crystal; symmetry; system; functional; remark; result; experiment
TiCu4Al3; P4/mmm; -; DFT (r2SCAN); -; "theoretical density 6.001 g/cm^3; mean nearest-neighbour (NN) spacing 2.554 Å; a-axis lattice constant 6.096 Å; c-axis lattice parameter 2.852 Å; mean distance d_avg of the 8 nearest atoms from the Cu site 2.585 Å"; -
Cr1 Cu4 Pd1 Rh2; P-4m2, No. 115; -; vdW-DF; -; "electronic DOS in a window of about ±0.2 eV centered on the Fermi energy 0.747 states/eV per atom; spin polarization P close to the Fermi level 39.66 %; largest local magnetic moment (spin contribution) 2.099 μB"; -
Pd5Bi; Cmme; -; DFT (r2SCAN); -; Debye temperature Θ_D from the average sound velocity 223.8 K; -
Al4 Ni2 Rh1; R-3m, No. 166; -; DFT (PBEsol); -; V/N 13 Å³ per atom; -
Cr1 Ni1 Pt2; I-4m2, No. 119; -; TASK; -; net magnetic moment μ 0.2 μB per atom; -
Ag1 Al4 Cu2 Ir1; P3m1, No. 156; -; DFT (PBEsol); -; V/N 15 Å³ per atom; -
Hg2 S7 Zn5; I-4m2, No. 119; -; hybrid DFT (HSE06); -; "second-order elastic constant C33 96.10 GPa; second-order elastic constant C44 38.55 GPa; ν_H 0.323; polycrystalline longitudinal sound velocity 4.534 km s⁻¹; v_t (polycrystal) 2.321 km s⁻¹; Debye temperature Θ_D from the average sound velocity 278.2 K"; -
Au1 In1 Zr1; P-43m, No. 215; -; SCAN; doubtful: it includes the strain energy of another functional's geometry; configurational energy (F-43m ordering taken as zero) 319.7 meV per atom; -
Li6AsSb; P-6m2; -; WC; -; incompressibility 32 GPa; -
O7 Pb2 Sr3; I4/mmm, No. 139; -; DFT (r2SCAN); -; heat of formation -2.1 eV per atom; -
fluorite-type PtSn2; Fm-3m, No. 225; -; DFT (PBEsol); -; "electronic DOS in a window of about ±0.2 eV centered on the Fermi energy 0.348 states/eV per atom; average Fermi velocity 8.784 10⁵ m/s"; -
SrCuSF; P4/nmm; -; PBEsol+D3(BJ); -; V/N 16 Å³ per atom; volume = 16.94 Å³/atom (diffraction)
Ga5 Hf1 Mo1 Ni1; Pmm2, No. 25; -; DFT (r2SCAN); -; heat of formation -0.3 eV per atom; -
Al1 Ce2 Cu2 Ga5; Amm2, No. 38; -; PET-OMat-S (machine-learned potential); -; lowest q = 0 optical phonon frequency ν_opt (minus sign if imaginary) 54.62 cm^-1; -
Co2 Cu3 Pd2; Imm2, No. 44; -; DFT (PBEsol); -; net magnetic moment μ 0.6 μB per atom; -
Hf2InC MAX phase; P63/mmc; -1% uniaxial strain along [1-100]; DFT (PBEsol); -; V/N 17 Å³ per atom; -
CsUF6; R-3; -; DFT (r2SCAN); -; V/N 19 Å³ per atom; volume = 19.58 Å³/atom (diffraction)
α-SrSiO3; C2/c, No. 15; -1.5% (010) biaxial strain; DFT (r2SCAN); -; V/N 15 Å³ per atom; unstrained SrSiO3 (C2/c): volume = 14.92 Å³/atom (293 K, diffraction)
Ca1 K2 Se2; P-3m1, No. 164; -0.8% (10-10) biaxial strain; DFT (PBEsol); -; calculated lowest direct bandgap 2.230 eV; -
Co2 Ni1 Pt3; P3m1, No. 156; -; EAM (force field); -; V/N 13 Å³ per atom; -
Mn1 O6 Sr1 Te1; P312, No. 149; -; DD-RSH-CAM; -; net magnetic moment μ 0.3 μB per atom; -
Ca2Cu2PAs; P-6m2; -; PET-MAD-S 1.6 (machine-learned potential); -; V/N 19 Å³ per atom; -
Nb8Cr; I4/mmm; -; PET-OMat-S (machine-learned potential); -; V/N 18 Å³ per atom; -
Ag2 Ga1 O4 Ti1; C2/m, No. 12; -; DFT (PBEsol); -; "theoretical density 6.841 g/cm^3; mean nearest-neighbour (NN) spacing 2.030 Å; a-axis lattice constant 5.134 Å; b-axis length 2.962 Å; c-axis lattice parameter 12.68 Å; cell angle beta (conventional cell) 90.07 °"; -
Nb2Re7; P-3m1; -; DFT (PBEsol); -; V/N 15 Å³ per atom; -
Ca1 Fe1 O6 Te1; P312, No. 149; moments aligned ↑↑↓; DFT (r2SCAN); doubtful; energy relative to the FM-initialized state 72.24 meV per Fe atom; -
In4 K1 Ni1; Pmma, No. 51; -; DFT (PBE); -; net magnetic moment μ 0.0 μB per atom; -
Cl6 Ga1 Pd1; P-1, No. 2; -; DFT (r2SCAN); doubtful: the average over energy may be far from the value at the Fermi level itself, and can even change the other way; electronic DOS in a window of about ±0.2 eV centered on the Fermi energy 0.632 states/eV per atom; -
Al1 Rh2 W1; P4/mmm, No. 123; +2% (100) biaxial strain; PET-OMat-S (machine-learned potential); -; "E(ε) − E(0) 16.49 meV per atom; average in-plane stress (tensile positive) 8.964 GPa"; -
K4 O4 Th1; C2/m, No. 12; -; hybrid DFT (HSE06); doubtful; m_h* (harmonic average over directions) 3.302 m_0; -
As4 Bi5 Te1; Immm, No. 71; -; vdW-DF; doubtful: it includes the strain energy of another functional's geometry; heat of formation 0.1 eV per atom; -
Na2SnBrI3; I4mm; at 3 GPa; hybrid DFT (HSE06); -; V/N 37 Å³ per atom; -